DFT results

According to hybrid DFT (HSE06), Na_Ca in BaCaZnSe3 in #63 (sublattice concentration 1/6) has a calculated largest eigenvalue gap in the neighborhood of the Fermi level of 2.792 eV and a calculated energy of the lowest unoccupied state relative to the highest occupied state of 0.000 eV.
According to MS-B86bl, V_Al (q = 0) (site 1 of 2) in Sc4Al3N7 in #12 (supercell of 42 atoms) (remark: doubtful: the moment doesn't fit the electron count, so bands are partly filled on this k-mesh) has a calculated largest eigenvalue gap in the neighborhood of the Fermi level of 1.163 eV and a calculated energy of the lowest unoccupied state relative to the highest occupied state of 0.000 eV.
At the HISS+SOC level, Lu_Sc in B1 scandium nitride (sublattice concentration 1/16) shows a calculated largest eigenvalue gap in the neighborhood of the Fermi level of 1.422 eV and a calculated energy of the lowest unoccupied state relative to the highest occupied state of 1.422 eV. Experiment gives undoped ScN (Fm-3m) a band gap of 0.9 eV.
At the hybrid DFT (HSE06) level, Ag2TeI4 in #87 shows a calculated largest eigenvalue gap in the neighborhood of the Fermi level of 2.526 eV and a calculated energy of the lowest unoccupied state relative to the highest occupied state of 2.526 eV.
According to hybrid DFT (HSE06), B_Si in Ag2ZnSiO4 in #82 (sublattice concentration 1/4) has a calculated largest eigenvalue gap in the neighborhood of the Fermi level of 1.817 eV and a calculated energy of the lowest unoccupied state relative to the highest occupied state of 0.000 eV.
At the DD-RSH-CAM level, Bi2O2Se (bismuth oxyselenide) in #139 shows a calculated largest eigenvalue gap in the neighborhood of the Fermi level of 1.033 eV and a calculated energy of the lowest unoccupied state relative to the highest occupied state of 1.033 eV.
At the mTASK level, Mg_Be (site 2 of 2) in BeP2 (beryllium diphosphide) in #15 (sublattice concentration 1/8) shows a calculated largest eigenvalue gap in the neighborhood of the Fermi level of 1.505 eV and a calculated energy of the lowest unoccupied state relative to the highest occupied state of 1.505 eV.
According to evGW0@r2SCAN, Cs2SnBr2Cl4 in I4/mmm (remark: doubtful) has a calculated largest eigenvalue gap in the neighborhood of the Fermi level of 5.004 eV.
At the hybrid DFT (HSE06) level, MgPb2SnS4 in #2 shows a calculated largest eigenvalue gap in the neighborhood of the Fermi level of 0.869 eV and a calculated energy of the lowest unoccupied state relative to the highest occupied state of 0.869 eV.
According to hybrid DFT (HSE06), Sr4N2HBr in R-3m has a calculated largest eigenvalue gap in the neighborhood of the Fermi level of 2.895 eV and a calculated energy of the lowest unoccupied state relative to the highest occupied state of 2.895 eV.
At the hybrid DFT (HSE06) level, Se_Mo in wolframite-type nickel molybdate in #13 (sublattice concentration 1/4) (remark: not the ground state) shows a calculated largest eigenvalue gap in the neighborhood of the Fermi level of 2.892 eV, a calculated energy of the lowest unoccupied state relative to the highest occupied state of 2.892 eV, a total spin magnetic moment of the cell of 8 Bohr magnetons and a largest local spin magnetic moment μ_spin of 1.748 Bohr magnetons. When undoped NiMoO4 (P2/c) is measured, the band gap is 1.7 eV (polycrystal, 295 K, optical reflectance edge).
According to AM05, Sc_Lu in Lu2Si2O7 (lutetium pyrosilicate) in #12 (dopant: Sc, 16.7%) has a calculated largest eigenvalue gap in the neighborhood of the Fermi level of 4.805 eV and a calculated energy of the lowest unoccupied state relative to the highest occupied state of 4.805 eV. Experimentally, undoped Lu2Si2O7 (C2/m) has an optical gap of 7.15 eV (10 K, exciton peak in synchrotron VUV luminescence excitation).
According to hybrid DFT (HSE06), Hf_In (site 1 of 3) in In3GaAl3P7 in #44 (sublattice concentration 1/6) (remark: doubtful: a missing or small moment may come from starting with too little spin, or none) has a calculated largest eigenvalue gap in the neighborhood of the Fermi level of 1.562 eV, a total spin magnetic moment of the cell of 0.000 Bohr magnetons and a largest local spin magnetic moment μ_spin of 0.000 Bohr magnetons.
At the hybrid DFT (HSE06) level, Au_Zn in wurtzite-kesterite copper zinc silicon sulfide (sublattice concentration 1/4) shows a calculated largest eigenvalue gap in the neighborhood of the Fermi level of 2.711 eV and a calculated energy of the lowest unoccupied state relative to the highest occupied state of 0.000 eV. Experiment gives undoped Cu2ZnSiS4 (α, orthorhombic) a band gap of 3.04 eV.
At the AM05 level, HfGeO4 in I41/a shows a calculated largest eigenvalue gap in the neighborhood of the Fermi level of 4.297 eV and a calculated energy of the lowest unoccupied state relative to the highest occupied state of 4.297 eV.
According to hybrid DFT (HSE06), Au_Mg in chalcopyrite magnesium silicon phosphide (sublattice concentration 1/16) has a calculated largest eigenvalue gap in the neighborhood of the Fermi level of 0.906 eV, a total spin magnetic moment of the cell of 1 Bohr magnetons and a largest local spin magnetic moment μ_spin of 0.179 Bohr magnetons. In the lab, undoped MgSiP2 (chalcopyrite, I-42d) shows a band gap of 2.34 eV (UV-vis-NIR transmittance).
At the hybrid DFT (HSE06) level, Ga_Sn (next to 3 S and 3 Se) in SnGe2SSe2 in #156 (dopant: Ga, 16.7%) shows a calculated largest eigenvalue gap in the neighborhood of the Fermi level of 0.364 eV and a calculated energy of the lowest unoccupied state relative to the highest occupied state of 0.000 eV.
According to hybrid DFT (HSE06), Co_Be in BeTe (beryllium telluride) in #216 (sublattice concentration 1/16) has a calculated largest eigenvalue gap in the neighborhood of the Fermi level of 2.071 eV, a calculated energy of the lowest unoccupied state relative to the highest occupied state of 2.071 eV, a total spin magnetic moment of the cell of 3 Bohr magnetons and a largest local spin magnetic moment μ_spin of 2.475 Bohr magnetons. In experiments on undoped BeTe (zinc blende, F-43m), the band gap is 2.8 eV (300 K, indirect, optical reflection).
According to DFT (r2SCAN), Zn_Ga in chalcopyrite copper gallium telluride (sublattice concentration 1/8) has a calculated largest eigenvalue gap in the neighborhood of the Fermi level of 0.778 eV and a calculated energy of the lowest unoccupied state relative to the highest occupied state of 0.000 eV. When undoped CuGaTe2 (chalcopyrite, I-42d) is measured, the band gap is 1.18 eV.
According to hybrid DFT (HSE06), a two-dimensional crystal of ZrTiSnS6 has a calculated largest eigenvalue gap in the neighborhood of the Fermi level of 1.406 eV and a calculated energy of the lowest unoccupied state relative to the highest occupied state of 1.406 eV.
According to DFT (r2SCAN), Cd2Zn2SeTe3 in #5 has a calculated largest eigenvalue gap in the neighborhood of the Fermi level of 1.296 eV and a calculated energy of the lowest unoccupied state relative to the highest occupied state of 1.296 eV.
According to hybrid DFT (HSE06), Sr_Na in KNa2Au3As2 in #166 (sublattice concentration 1/8) has a calculated largest eigenvalue gap in the neighborhood of the Fermi level of 0.762 eV and a calculated energy of the lowest unoccupied state relative to the highest occupied state of 0.000 eV.
According to B3PW91, Al_In (q = 0) (site 1 of 3) in In3Al5PAs7 in #160 (supercell of 48 atoms) has a calculated largest eigenvalue gap in the neighborhood of the Fermi level of 1.914 eV and a calculated energy of the lowest unoccupied state relative to the highest occupied state of 1.914 eV.
At the PBE0 level, V_Sb (q = 0) in LaPtSbO6 in #149 (supercell of 54 atoms) shows a calculated largest eigenvalue gap in the neighborhood of the Fermi level of 2.301 eV, a calculated energy of the lowest unoccupied state relative to the highest occupied state of 1.019 eV, a total spin magnetic moment of the cell of 1 Bohr magnetons and a largest local spin magnetic moment μ_spin of 0.157 Bohr magnetons.
At the hybrid DFT (HSE06) level, In6ReSe7 in P1 (far pair) shows a calculated largest eigenvalue gap in the neighborhood of the Fermi level of 0.870 eV and a calculated energy of the lowest unoccupied state relative to the highest occupied state of 0.870 eV.
According to DSH, SbAuF6 in P-1 has a calculated largest eigenvalue gap in the neighborhood of the Fermi level of 5.762 eV and a calculated energy of the lowest unoccupied state relative to the highest occupied state of 5.762 eV.
According to DD-RSH-CAM, Au_Ag in chalcopyrite silver gallium sulfide (sublattice concentration 1/8) has a calculated largest eigenvalue gap in the neighborhood of the Fermi level of 2.408 eV and a calculated energy of the lowest unoccupied state relative to the highest occupied state of 2.408 eV. When undoped AgGaS2 (chalcopyrite, I-42d) is measured, the band gap is 2.75 eV.
According to hybrid DFT (HSE06), Br_I in Cs2TeI6 (cesium tellurium iodide) in #225 (sublattice concentration 1/24) has a calculated largest eigenvalue gap in the neighborhood of the Fermi level of 2.093 eV and a calculated energy of the lowest unoccupied state relative to the highest occupied state of 2.093 eV. In experiments on undoped Cs2TeI6 (Fm-3m), the band gap is 1.5 eV (indirect).
According to hybrid DFT (HSE06), a neutral Ga-on-P antisite in Ga7P2As5 in I-4m2 (28-atom cell) has a calculated largest eigenvalue gap in the neighborhood of the Fermi level of 1.115 eV and a calculated energy of the lowest unoccupied state relative to the highest occupied state of 0.000 eV.
According to PBE0-1/3, V_F (q = 0) in CaMnF6 in #149 (supercell of 24 atoms) has a calculated largest eigenvalue gap in the neighborhood of the Fermi level of 5.703 eV, a calculated energy of the lowest unoccupied state relative to the highest occupied state of 5.703 eV, a total spin magnetic moment of the cell of 10 Bohr magnetons and a largest local spin magnetic moment μ_spin of 3.421 Bohr magnetons.
According to hybrid DFT (HSE06), S_Bi (q = 0) in YTl2BiS4 in #10 (supercell of 32 atoms) has a calculated largest eigenvalue gap in the neighborhood of the Fermi level of 0.960 eV and a calculated energy of the lowest unoccupied state relative to the highest occupied state of 0.000 eV.
According to DFT (r2SCAN), K_Sr in double perovskite Sr2CaMoO6 (sublattice concentration 1/8) has a calculated largest eigenvalue gap in the neighborhood of the Fermi level of 1.823 eV and a calculated energy of the lowest unoccupied state relative to the highest occupied state of 0.899 eV. As measured, undoped Sr2CaMoO6 (P21/c) has an optical gap of 2.7 eV (at room temperature, from the onset of optical absorption).